Calculated properties

Crystal, Symmetry, Case, Method, Remark, Result, experiment
GeSiN2O, Cm, -, r2SCAN, without LO-TO splitting, highest-frequency Γ mode without LO–TO splitting 1008 cm-1, -
Sn5O6, P2_1/c, "+3.6% uniaxial strain along [001], other dimensions held", PBE0, -, computed minimum direct energy gap 3.260 eV, -
wurtzite copper iodide, -, -, MS2, -, average volume per atom 26.8 Å³/atom, volume = 28.51 Å³/atom (diffraction)
In3NP2, Pm, -2.4% biaxial strain in the (001) plane, r2SCAN, -, average volume per atom 21.2 Å³/atom, -